According to PBEsol, orthorhombic Cd2ZnF6 [#71] (pressurized to 3 GPa) has a calculated band gap of 2.91 eV. According to RPBE, M'-YTaO4 [#13] has a calculated band gap of 4.09 eV. In the lab, it shows a band gap of 5.1 eV (powder, absorption edge and luminescence excitation).